First-principles data

compound, symmetry, system, functional, remark, average volume per atom [A^3/atom], expt.
CsCl-type rubidium iodide, #221, -, r²SCAN, -, 43.4, RbI (Fm-3m): volume 49.21 Å³/atom (diffraction)
Ge2SbAlSe5, P3m1, at 1 GPa, rev-vdW-DF2, -, 22.9, -
WMoSe4, Pmma, -, GFN1-xTB (tight binding), -, 19.3, -
In2Ga3AlP6, #8, under 6 GPa, PBEsol, -, 18.6, -
LaYGa2O6, #123, under 4 GPa, PBEsol, -, 11.0, -
rock-salt vanadium(II) oxide, -, -, LAK, not the ground state; doubtful, 9.4, volume 8.74 Å³/atom (diffraction)
BiSbS3, #160, -, PBE+D3(BJ), -, 24.5, -
Mn2CoNi, #47, "(001) biaxial strain, ε = -0.5%", MEAM (force field), -, 11.5, -
Be3CaO4, #121, -, r²SCAN+rVV10, -, 8.6, -
Pd2TeSeS2, #7, uniaxial [001] strain of +2.4%, PET-MAD-S 1.6 (machine-learned potential), -, 23.5, -
Ba2SnTiO6, #38, "(001) biaxial strain, ε = +0.5%", PET-MAD-S 1.6 (machine-learned potential), -, 13.7, -
InCuO, #67, -, MACE-MPA-0 (machine-learned potential), -, 17.7, -